First-principles data

LiNbO3-type TiZnO3 (R3c, #161) by r²SCAN+rVV10 -> enthalpy of formation -2.69 eV per atom [observed: TiZnO3 (R-3): formation enthalpy -309.1 kcal/mol (298 K)]
hexagonal CuErO2 (P6_3/mmc, #194) by DFT-HSE06 -> volume 14.9 Å3/atom
monoclinic Sn3TiGe4O16 (P2, #3) by DFT-r2SCAN -> shear modulus 112 GPa, Young's modulus of elasticity 289 GPa
orthorhombic GeTe (Pnma, #62) by DFT-HSE06 -> calculated smallest direct gap 0.84 eV
tetragonal In2ZnCo (P4_2/mnm, #136), temperature: 300 by Boltzmann equation in PET-MAD, on a structure that the potential relaxed and DFT didn't -> phonon ⟨Γ/ω⟩ at 300 K (MLIP, BTE) 2.31 %, off-diagonal share of the lattice thermal conductivity at 300 K in an MLIP-based BTE calculation 8.40 %, τ_4ph⁻¹/τ_tot⁻¹ for heat-carrying phonons at T = 300 K (machine-learned potential, Boltzmann equation) 9.2 %, cutoff MFP giving half of the total lattice thermal conductivity at 300 K by the BTE with a machine-learned force field 35.3 nm
monoclinic AsTe2 (P2_1/c, #14) by r²SCAN+rVV10 -> magnetic moment per atom 0.00 μ_B/atom
Tb2CoGeO6 (R-3) by r²SCAN+rVV10 -> volume 11.0 Å3/atom
rhombohedral Rh2PtNiO6 (R3, #146) by r²SCAN+U -> shear modulus 99 GPa, Young's modulus of elasticity 261 GPa
tetragonal Zn3Ag6Cu2Si2 (P4/mmm, #123) by DFT-r2SCAN -> enthalpy of formation 0.04 eV per atom
cubic Pd3CaO4 (Pm-3n, #223) by DFT-HSE06 -> calculated smallest direct gap 0.34 eV [observed: band gap 0.25 eV (cubic NaPt3O4-type, ceramic, transport measurements)]
monoclinic Al4MgCaC4 (P2/m, #10), wavelength: 405, thickness: 400, diameter: 20, bias: 0.8, gap: HSE06, bands: semilocal by AMSET (on r²SCAN's bands) -> electron mobility in the photodiode 130.7 cm²/Vs, hole drift mobility in the photodiode 49.2 cm²/Vs
tetragonal AgLa3 (P4/mmm, #123) by r²SCAN+rVV10 -> enthalpy of formation -0.14 eV per atom
Cu2CdSiTe2Se2 (Fmm2) by DFT-HSE06 -> calculated band gap 1.18 eV
cubic TiPtBa2O6 (Fm-3m, #225) by r²SCAN+U -> enthalpy of formation -2.60 eV per atom
hexagonal YLiSi (P6_3/mmc, #194), gap: HSE06, wavelength: 365, period: 100, width: 30, height: 150 by Meep, on PBEsol -> wire-grid PER at 365 nm 23.0 dB, transmission of the wire grid at 365 nm 66 %
triclinic V5K3O14 (P-1, #2) by r²SCAN+rVV10 -> compression modulus 21 GPa
orthorhombic V2MgS4 (Pnnm, #58) by DFT-r2SCAN -> shear modulus 55 GPa, Young's modulus of elasticity 130 GPa
hexagonal Li4B3C5 (P-6m2, #187) by DFT-r2SCAN -> compression modulus 172 GPa
tetragonal AlMgLiF6 (P4_2nm, #102), temperature: 300 by DFT-r2SCAN -> lattice thermal conductivity along the c axis at 300 K (BTE, r2SCAN) 6.82 W m-1 K-1
trigonal W2HfO8 (P-3m1, #164) by DFT-HSE06 -> calculated smallest direct gap 5.25 eV
trigonal Nb3Mn2CaO9 (01-12) (P3c1, #158) by DFT-r2SCAN -> surface energy σ 1.13 J/m2
HfN (P63/mmc) by DFT-r2SCAN -> volumetric mass density 13.77 g/cm³, energy relative to competing phases 32 meV atom⁻¹, cohesion energy 7.46 eV per atom, N(E_F) 0.27 per eV per atom [observed: HfN (cubic, Fm-3m): density 13.9 g/cm³, cohesive energy 7.57 eV per atom (atomization energy from thermochemical data at 298 K)]
hexagonal Zr3YB8 (P6/mmm, #191), spin-orbit: if heavy by DFT-r2SCAN -> r2SCAN resistivity of a square wire of width 8 nm at 300 K, including any spin-orbit correction 27.6 μΩ cm
hexagonal Zn2Hg (P6_3/mmc, #194) by a learned potential, on a structure that the potential relaxed and DFT didn't -> MLIP-relaxed volume (no DFT relaxation) 17.36 Å3/atom, E_f (MLIP energy and geometry, not DFT-relaxed) 0.051 eV per atom, ML-potential decomposition energy (negative if stable, structure relaxed by the potential and not by DFT) 51 meV atom⁻¹